Computed values

PBEsol run on rock-salt HfC finished: volumetric mass density = 12.94 g/cm^3, mean nearest-neighbour distance = 2.303 Å, a-axis length = 4.607 Å, mean interatomic distance between hafnium and its 6 nearest neighbouring atoms = 2.303 Å [experiment: density 12.7 g/cm³ (face-centred cubic, theoretical density), a = 4.64 Å]
PBEsol run on D019 Ti3Al finished: volume = 16.1 Å³/atom [experiment: volume 16.72 Å³/atom (300 K, diffraction)]
PBEsol run on YPS4 in I-4 finished: volume = 22.1 Å³/atom [experiment: YPS4 (I41/acd): volume 22.47 Å³/atom (diffraction)]
PBEsol run on In2AlN3 in I-4m2, +3.6% [001] uniaxial strain (remark: without LO-TO splitting) finished: ω_max(Γ) = 652 cm^-1
LDA run on RuO2 in P42/mnm finished: near-Fermi-level density of states (DOS, window half-width ≈ 0.2 eV) = 0.567 states/eV per atom
rSCAN run on KSnP in P63/mmc finished: near-Fermi-level density of states (DOS, window half-width ≈ 0.2 eV) = 0.548 states/eV per atom
PET-OMat-S+D3(BJ) (machine-learned potential) run on 2H-SnS2, at 6 GPa (remark: without LO-TO splitting) finished: ω_max(Γ) = 341 cm^-1 [experiment: SnS2 (P-3m1) at ambient pressure: highest zone-centre phonon 339 cm⁻¹ (single crystal, room-temperature far-infrared reflectivity)]
r²SCAN run on YPd2Si2 in I4/mmm finished: near-Fermi-level density of states (DOS, window half-width ≈ 0.2 eV) = 0.454 states/eV per atom, direction-averaged Drude plasma frequency = 5.544 eV, unscreened plasma energy in the basal plane = 4.707 eV, Drude plasma energy ħω_p along the c axis = 6.919 eV, mean ρ_0 × λ over crystal directions = 11.33 10⁻¹⁶ Ω m², basal-plane ρλ = 15.05 10⁻¹⁶ Ω m²
GFN1-xTB (tight binding) run on alpha-Ti, -1.6% isotropic strain within the (0001) plane finished: lowest optical phonon frequency at Γ (imaginary shown as negative) = 149.8 cm^-1
PBEsol run on BaCO3 in R3m, +1.5% uniaxial strain along [0001] finished: electron effective mass m* = 0.87 mₑ
PET-OMAD-S (machine-learned potential) run on CdHgSSe in P3m1 finished: volume = 26.7 Å³/atom
PBEsol run on tetragonal PbTiO3, at 12 GPa (remark: without LO-TO splitting) finished: ω_max(Γ) = 597 cm^-1 [experiment: PbTiO3 (tetragonal perovskite, P4mm) at ambient pressure: highest zone-centre phonon 626.8 cm⁻¹ (ceramic, 300 K, unpolarised Raman)]
Stillinger-Weber (force field) run on Hg2ZnTe3 in I-4m2 finished: modulus of rigidity (Hill average) = 15.85 GPa, modulus of elasticity (Hill average) = 42.62 GPa, C11 = 72.33 GPa, C12 = 29.73 GPa, C13 = 36.44 GPa, C33 = 61.07 GPa
SevenNet-0 (machine-learned potential) run on HfNbB2 in R-3m finished: modulus of rigidity (Hill average) = 85.83 GPa, modulus of elasticity (Hill average) = 229.5 GPa, C11 = 349.5 GPa, C12 = 157.7 GPa, C13 = 202.1 GPa, C33 = 286.7 GPa
r²SCAN run on BaLi5 in P6/mmm finished: E_f = 0.01 eV per atom
PBE+D4 run on zinc-blende CdS finished: volume = 25.2 Å³/atom [experiment: volume 24.81 Å³/atom (diffraction)]